Computed values

DFT-PBE run on rhombohedral ScInGaAlO₆ (space group #146), +1.5% (0001) biaxial strain finished: lattice constant a = 5.295 Å, lattice constant c = 13.60 Å, density = 5.319 g/cm³, mean distance to the nearest neighbour = 1.981 Å, shortest distance from Sc to its first shell of neighbours = 2.104 Å, longest distance from Sc to its first shell of neighbours = 2.198 Å
DFT-PBE run on MgZnSiO4 (space group C2/m), -1% uniaxial strain along [010] finished: mean electron effective mass = 0.36 m_e
optB88-vdW run on trigonal Sn₂S₃Se (space group #156) (remark: doubtful: it includes the strain energy of another functional's geometry) finished: formation energy = -0.47 eV/atom
Stillinger-Weber (force field) run on W2Mo2Se3STe4, sheet, +0.5% biaxial strain in its plane finished: energy relative to the unstrained cell = 0.622 meV/atom, mean in-plane stress, positive in tension = 0.582 N/m
DFT-PBEsol run on orthorhombic HgSTe₄ (space group #59) finished: density = 6.904 g/cm³, mean distance to the nearest neighbour = 2.775 Å, lattice constant a = 5.999 Å, lattice constant b = 8.254 Å, lattice constant c = 7.220 Å, mean distance from the Te site to its first shell of neighbours = 2.786 Å
PBEsol+D3(BJ)-ATM run on TiSi3O8 (space group P-4m2), +1% uniaxial strain along [001] (remark: doubtful) finished: hole mass (harmonic mean over directions) = 1.530 m_e
CHGNet 0.3.0 (machine-learned potential) run on β-silicon nitride (remark: without LO-TO splitting) finished: highest zone-center phonon frequency = 939 cm-1; vs expt.: highest zone-centre phonon 1045 cm⁻¹ (beta, ceramic, 300 K, micro-Raman)
DFT-PBEsol run on trigonal Sn₅Ge₇Si₄ (space group #156), +1.5% [11̄00]/[112̄0] shear strain finished: energy relative to the unstrained cell = 0.163 meV/atom, shear stress = 0.225 GPa
DFT-PBEsol run on Mg7ZnS8 (space group Cmmm) finished: volume = 17.2 Å³/atom
DFT-PBE run on TaNb3S8 (space group P2/m) finished: density of states within about 0.4 eV of the Fermi level = 0.558 states/eV per atom
DFT-PBE run on hexagonal NbFeB (space group #189) finished: formation energy = -0.56 eV/atom
DFT-PBEsol run on Sr2MgWO6 (space group I4/m), -0.8% uniaxial strain along [001] (remark: doubtful) finished: hole mass (harmonic mean over directions) = 1.869 m_e